Computed values

* Cs5SeI3 in P4/mmm: r2SCAN+rVV10 formation enthalpy -1.6 eV/atom
* monoclinic KNaAu2O4 in No. 12: r2SCAN+rVV10 bulk modulus B_0 68 GPa
* tetragonal NiUO4 in No. 119: r2SCAN+U highest magnetic moment on any atom 1.66 Bohr magnetons, spontaneous magnetization 0.00 T, magnetic energy difference ΔE = E_other − E_FM (lowest-energy other order) -32 meV per magnetic atom
* monoclinic Ba2CuPdO4 in No. 11: r²SCAN ρ 6.24 g/cm3, ΔE vs. competing phases 29 meV per atom, cohesive energy 4.74 eV/atom
* cubic Nb6IrSi in No. 200: r²SCAN formation enthalpy -0.4 eV/atom
* hexagonal RbVBr3 in No. 194: PBE volume 31 A^3/atom; vs expt.: volume 29.85 Å³/atom (diffraction)
* orthorhombic BaTiSe2S in No. 36: r2SCAN+rVV10 volume 25 A^3/atom
* monoclinic CuMg2GaS4 in No. 7: r2SCAN+rVV10 net magnetization 0.0 μ_B/atom